First-principles data

Crystal  Symmetry  Method  Remark  E_f [eV atom⁻¹]  lab value
Zn2LaTaN4  I-4m2, no. 119  PET-OMat-S (machine-learned potential)  -  -0.52  -
B2Al2N3P  Pm, no. 6  MACE-MPA-0 (machine-learned potential)  -  -0.78  -
beta-Si3N4  -  DFT-PBE  doubtful: it includes the strain energy of another functional's geometry  -1.17  formation enthalpy = -828 kJ/mol (powder, 298.15 K, fluorine combustion calorimetry)
HfSi3O8  C2/m, no. 12  MACE-MPA-0 (machine-learned potential)  -  -2.91  -
Co3C  Pnma, no. 62  WC  doubtful: it includes the strain energy of another functional's geometry  0.09  formation enthalpy = 0.0428 eV/atom (298 K)
BiAsO4  P21/c, no. 14  PBE+D4  -  -1.17  BiAsO4 (phase not stated): formation enthalpy = -1.3736 eV/atom (298.15 K)
ScYN2  P4/mmm, no. 123  DFT (LDA)  -  -2.12  -
Fe4Co3Mn  P4/mmm, no. 123  MACE-MPA-0 (machine-learned potential)  -  0.00  -
HfTiN2  P-6m2, no. 187  DFT-PBEsol  doubtful: it includes the strain energy of another functional's geometry  -2.06  -
SrTaP2Br  Ima2  PET-OMAD-S (machine-learned potential)  -  -0.86  -
TlGaPAs  R3m, no. 160  PW91  -  -0.04  -
CdHgSe2  R3m  PET-OMAD-S (machine-learned potential)  -  -0.38  -
Mg4PbP2As2  P4/mmm, no. 123  DFT (r2SCAN)  -  -0.34  -
9R-BaGeO3  -  DFT-PBE  -  -2.17  -
ScLuTa2O8  P2, no. 3  DFT-PBE  -  -3.21  -
rock-salt TiC  Fm-3m  DFT (r2SCAN)  -  -1.04  formation enthalpy = -184.1 kJ/mol (298.15 K, oxygen bomb calorimetry)